Task: estimate the r2SCAN result for the calcium platinum phosphide Ca2Pt8P (Amm2).
Answer: atomic volume 18.0 Å³/atom

Q: What does HSE06 give for GaSnTaO6 (P42nm)?
A: The computed E_gap is 3.95 eV.

Q: What does HSE06 give for Mg5InRhSn11O30 (Cm)?
A: The computed band gap with SOC is 2.04 eV, the crystal density is 5.66 g/cm3 and the formation energy with respect to competing phases is 63 meV/atom.

Task: estimate the r2SCAN result for α-PbO2-type GeO2.
Answer: heat of formation -1.78 eV atom⁻¹
As measured, GeO2 (phase not stated) has a formation enthalpy of -538 kJ/mol (298 K).

Q: What does HSE06 give for intermetallic La3Cu3Bi4 (I-43d)?
A: The computed Eg (direct) is 0.58 eV and the computed band gap with SOC is 0.25 eV.

Task: estimate the r2SCAN result for scheelite DyVO4.
Answer: K0 162 GPa
In the lab, DyVO4 (I41/a) shows a bulk modulus of 153 GPa (powder, high-pressure XRD in boron nitride).

Task: estimate the r2SCAN result for CdP2H (P21/c).
Answer: heat of formation -0.11 eV atom⁻¹

Task: estimate the r2SCAN result for intermetallic Rh3Sn (Pm-3m).
Answer: modulus of rigidity 73 GPa and elastic modulus (E) 197 GPa

Q: What does r²SCAN+rVV10 give for In1 S2 Sb2 Se4 Zn1 (P2_1/m)?
A: The K0 is 38 GPa.

Task: estimate the r2SCAN result for a (130)-oriented surface of CrB-type MnB.
Answer: WF 4.44 eV

Task: estimate the r²SCAN+rVV10 result for the barium yttrium oxide Ba2YO3 (I4mm) (remark: the magnetic order is undecided).
Answer: maximum local magnetic moment 0.06 μB, saturation magnetic polarisation Js 0.09 T and unsigned degree of spin polarisation at EF 34 %

Task: estimate the r2SCAN result for the yttrium silver fluoride YAgF4 (P3).
Answer: crystal density 5.87 g/cm3, formation energy with respect to competing phases 7 meV/atom and atomization energy per atom 5.11 eV atom⁻¹

Q: What does r²SCAN+rVV10 give for a (310)-oriented surface of Al15 Ge1 S16 Te8 (Cm) (remark: perhaps lowered by a distortion)?
A: The surface energy σ is 0.66 J/m².

Q: What does r²SCAN+U give for the nickel oxide Ni9O10 (C2/m)?
A: The heat of formation is -1.14 eV atom⁻¹.

Task: estimate the r2SCAN result for Ti2Os3Al (P-3m1).
Answer: modulus of rigidity 124 GPa and elastic modulus (E) 321 GPa

Q: What does r²SCAN+U+rVV10 give for Ag1 Ba2 Ca5 O32 W8 (P1)?
A: The K0 is 81 GPa.

Q: What does r²SCAN+U give for AgCo7Au8O16 (P-3m1)?
A: The magnetic moment is 0.00 Bohr magnetons per atom.

Task: estimate the r2SCAN result for the samarium zirconium nitride SmZr2N3 (P-3m1).
Answer: atomic volume 13.2 Å³/atom

Q: What does r2SCAN give for intermetallic MgCu3 (R-3m)?
A: The magnetic moment is 0.00 Bohr magnetons per atom.

Q: What does r2SCAN give for intermetallic ThPd2 (I4/mmm)?
A: The average surface energy of the equilibrium crystal shape is 1.25 J/m², the fraction of the Wulff shape covered by the predominant {hkl} family is 43 %, the particle flatness (Wulff model) is 1.23, the elongation of the Wulff polyhedron is 1, the Wulff shape sphericity Ψ is 0.91 and the energy of formation of a 5 nm nanocrystal is -0.699 eV atom⁻¹.

Task: estimate the G0W0@r²SCAN result for As1 In1 O4 (Pbcn).
Answer: computed QP gap at the G0W0 level 4.20 eV

Task: estimate the r2SCAN result for Ir16Si31 (I-43m).
Answer: crystal density 9.07 g/cm3, atomization energy per atom 6.02 eV atom⁻¹ and DOS(EF) 0.307 per eV per atom

Q: What does r2SCAN give for a (311)-oriented surface of intermetallic Hf2MnIr (Fm-3m) (ISPIN = 1)?
A: The surface energy σ is 2.71 J/m².

Q: What does r2SCAN give for the potassium palladium carbide K2PdC2 (P-3m1)?
A: The K0 is 38 GPa.

Task: estimate the r²SCAN+U result for KNiH9C2O10 (P-1).
Answer: atomic volume 8.9 Å³/atom

Q: What does r2SCAN give for BaPbMgTeO6 (F-43m)?
A: The heat of formation is -2.07 eV atom⁻¹.

Task: estimate the PET-MAD corrected by r²SCAN, by classical dynamics result for Ba11 Bi8 O36 Pb1 W4 (P1) (element: O, temperature: 1200, vacancies: 2) (remark: from a line fitted to a curved Arrhenius plot).
Answer: Ea for O diffusion (2% O-site vacancies, DFT-corrected MLIP-MD) 0.93 eV

Task: estimate the r2SCAN result for a (101)-oriented surface of silver zinc aluminum oxide AgZn2AlO4 (I-42m) (remark: may be polar).
Answer: surface energy σ 1.29 J/m²

Q: What does r²SCAN+rVV10 give for SnGe2S5 (I41md)?
A: The atomic volume is 24.6 Å³/atom.

Q: What does RPBE give for the (0001) surface of NiInRh2O6 (R3) (slab: large)?
A: The RPBE adsorption energy of O is 2.67 eV, the RPBE-calculated adsorption energy E_ads for OOH is 3.63 eV and the energy of adsorption of O minus that of OOH using the Hammer–Hansen–Nørskov revised PBE (RPBE) functional is -0.96 eV.

Q: What does the study of a defect (r²SCAN+rVV10, along one configuration coordinate) give for the point defect Sb_Te in cadmium beryllium telluride CdBe3Te4 (Pmn2_1)?
A: The room-temperature spectral width of the acceptor emission is 0.29 eV and the defect Huang-Rhys factor S is 7.6.

Task: estimate the r2SCAN result for a (100)-oriented surface of actinium tungsten nitride AcWN3 (P4mm).
Answer: surface energy σ 1.46 J/m²